Simulation summary

1. Br5Cs2FRe (I4mm, tetragonal), (100) surface plane, 7.5 Å thick film: r2SCAN+D3(BJ) (remark: not the ground state) VBM depth below vacuum 5.9 eV
2. Ag2SnZn2 (P4/mbm, tetragonal), (101) surface plane, 10.7 Å thick film: PBEsol mean NN distance 2.640 Å, geometric slab thickness excluding atomic radii 9.830 Å, shortest interatomic contact 2.501 Å
3. RbLi2F3 (I4/mmm), (100) surface, 9.6 Å film: r²SCAN surface energy per unit area 0.5 J/m2
4. Ba4I5P (C2/m, monoclinic): PET-OMAD-S (machine-learned potential) E_form -1.7 eV atom⁻¹
5. C4Mo2TaW (P3m1, trigonal), (11-20) surface plane, 5.8 Å thick film: LDA E_vac − EF 4.5 eV
6. MoNiP2Sr (I-4m2, tetragonal), V_{Sr}^×, relative to the pure elements, supercell of 25 atoms: PBEsol defect formation energy 3.0 eV
7. Fe3N2 (Pnma, orthorhombic), (100) surface plane, 5.7 Å thick film: HSE06 (remark: doubtful: it includes the strain energy of another functional's geometry) surface energy per unit area 1.5 J/m2
8. Cu2HgS3SeSi (Cm, monoclinic), (010) surface plane, 3.9 Å thick film: r2SCAN+D3(BJ) surface energy per unit area 0.6 J/m2
9. AlAs2Hf5Zr (Amm2, orthorhombic): LAK (remark: doubtful: it includes the strain energy of another functional's geometry) E_form -0.6 eV atom⁻¹
10. La3Y2Bi4Sb (Imm2): PBEsol average volume per atom 33 Å^3/atom
11. CsKNaP (P-3m1, trigonal), (10-10) surface plane, 4.5 Å thick film: r2SCAN+D3(BJ) surface energy per unit area 0.3 J/m2
12. PtU (Cmcm, orthorhombic), (001) surface plane, 9.9 Å thick film: PBEsol+SOC E_vac − EF 3.9 eV
13. Sn3Ge9Si2 (P1), neutral Ge vacancy (site 2 of 9), 28-atom cell: BEEF-vdW calculated energy of the lowest unoccupied state relative to the highest occupied state 0.000 eV
14. Mo4Ti (R-3m, rhombohedral), (0001) surface plane, 13.6 Å thick film: HSE06 density of states within about 0.2 eV of the Fermi energy 0.474 states/eV per atom
15. V5MoFe2 (I4/mmm), Co substituting for Fe, 25% Co: mBEEF (remark: doubtful) density of states within about 0.4 eV of the Fermi energy 0.745 states/eV per atom, spin polarization near the Fermi level 5.52 %, total spin moment per cell 1.654 μ_B, largest single-site spin moment (m_max) 1.982 μ_B
16. LiIrBi2O6 (R3), neutral O vacancy (next to 1 Ir), 30-atom cell: PBEsol density of states within about 0.4 eV of the Fermi energy 0.475 states/eV per atom
17. monoclinic GeO2, (001) surface plane, 7.0 Å thick film: MS-B86bl VBM depth below vacuum 7.7 eV
18. BiNiZr (F-43m, cubic), (110) surface plane, 4.4 Å thick film: PBEsol+DMFT highest long-lived on-site d-electron moment in the paramagnetic (PM) phase 0.044 μ_B, max. d-shell μ_inst 1.012 μ_B, quasi-particle mass in units of the bare band mass 1.041
19. InAuNiSn (C2/m): SOGGA calculated energy band gap 0.0 eV
20. BaBr2H (P2/m, monoclinic): r²SCAN bulk modulus K 27 GPa
21. In5AlAs6 (P31m), neutral As vacancy (site 1 of 3), 36-atom cell: r²SCAN average outward displacement of the defect's nearest neighbors -0.189 Å, largest atomic shift in the host crystal 0.665 Å
22. Al2Ge2O7 (C2/c, monoclinic): LDA average volume per atom 11 Å^3/atom [lab value: volume 11.39 Å³/atom (diffraction)]
23. AsCdNa (Pnma, orthorhombic), (001) surface plane, 8.0 Å thick film: SG4 (remark: doubtful: it includes the strain energy of another functional's geometry) surface energy per unit area 0.5 J/m2
24. Mg2Ni3P (P63/mmc, hexagonal), (10-10) surface plane, 12.7 Å thick film: BEEF-vdW calculated energy band gap 0.0 eV
25. ZrPtGa (P-62c), Hf substituting for Zr, 1 in 12: PET-OMat-S (machine-learned potential) energy of substitution 0.1 eV
26. VW8 (I4/mmm, tetragonal): PET-OMat-S (machine-learned potential) E_form 0.0 eV atom⁻¹
27. Y3Co2Al9 (C2/m), neutral Co-on-Y antisite (17-fold site), 28-atom cell: HSE06 density of states within about 0.4 eV of the Fermi energy 0.403 states/eV per atom
28. MnCo2Ge (Fm-3m), Lu substituting for Mn, 1 in 8: r2SCAN+rVV10 density of states within about 0.4 eV of the Fermi energy 0.371 states/eV per atom, spin polarization near the Fermi level 56.37 %, total spin moment per cell 36.16 μ_B, largest single-site spin moment (m_max) 3.337 μ_B
29. Ba2Bi2Sn (Cmc21, orthorhombic), (100) surface plane, 4.7 Å thick film: HSE06 VBM depth below vacuum 3.9 eV
30. O5Ti4 (I4/m, tetragonal), (001) surface plane, 8.3 Å thick film: MS0 E_vac − EF 1.9 eV
31. YScCSe (P63mc), neutral Y interstitial, 32-atom cell: r²SCAN largest atomic shift in the host crystal 0.307 Å
32. Ge2Hf3 (P4/mbm, tetragonal), Au_{Hf} (6-fold site), 1 out of 18: r²SCAN a-axis lattice constant 7.114 Å, length of lattice vector c 3.705 Å, average distance from the impurity site to the 6 nearest atoms 2.813 Å, volume change per atom -0.017 %